Simulation summary

| Formula | Space group | Case | Method | Remark | Result | experimental value |
|---|---|---|---|---|---|---|
| Ba2CrSbO6 | Fm-3m | (111)-plane biaxial strain: +1.5% | N12 | - | lowest Γ-point phonon frequency excluding acoustic modes (imaginary reported as negative) 73.22 1/cm | - |
| CaF2-type platinum dialuminide | - | uniaxial strain ε = -1.2% along [001] | PBEsol | - | lowest Γ-point phonon frequency excluding acoustic modes (imaginary reported as negative) 238.7 1/cm | - |
| Ca2SnSeS2 | C2 | - | LDA | - | V/N 23 Å^3/atom | - |
| LaAgTe | P4/nmm | - | PET-OMat-S (machine-learned potential) | - | lowest Γ-point phonon frequency excluding acoustic modes (imaginary reported as negative) 36.15 1/cm | - |
| EuCuSF | P4/nmm | - | HSE12s | without LO-TO splitting | highest-frequency Γ mode without LO–TO splitting 322 1/cm | - |
| ordered Sr0.75Ca0.25RuP | I4mm | - | PET-OMat-S (machine-learned potential) | - | Debye temperature Θ_D from the average sound velocity 287.9 K | - |
| LiRuBr6 | R-3 | - | LDA | not the ground state | magnetic moment per atom 0.1 μB per atom | - |
| YLuCuO2 | I4mm | - | HSE06 | - | theoretical electronic band gap 0.0 eV | - |
| Ga2Y2BN5 | Imm2 | - | HSE06 | - | V/N 12 Å^3/atom | - |
| ordered Mg0.25Cd0.5Zn0.25S | P-42m | - | PBEsol | - | V/N 23 Å^3/atom | - |
| TiNb2N3 | Cm | - | revTPSS | doubtful: it includes the strain energy of another functional's geometry | formation energy from the elements -1.3 eV/atom | - |
| Sb2B3P4As | R3m | - | r2SCAN+D3(BJ) | - | V/N 18 Å^3/atom | - |
| NbZr2C | Cmcm | - | HSE12s | - | V/N 17 Å^3/atom | - |
| ω-Ta | P6/mmm | - | HSE03 | - | theoretical electronic band gap 0.0 eV | Ta (phase not stated): band gap = 0 eV (a metal, no gap) |
| Au2Bi2O2SSe | P4mm | - | HISS | - | theoretical electronic band gap 1.1 eV | - |
| L12 ZrRh3 | Pm-3m | +1.2% biaxial strain in the (111) plane | PBEsol | - | V/N 15 Å^3/atom | unstrained ZrRh3 (Pm-3m): volume = 15.06 Å³/atom (diffraction) |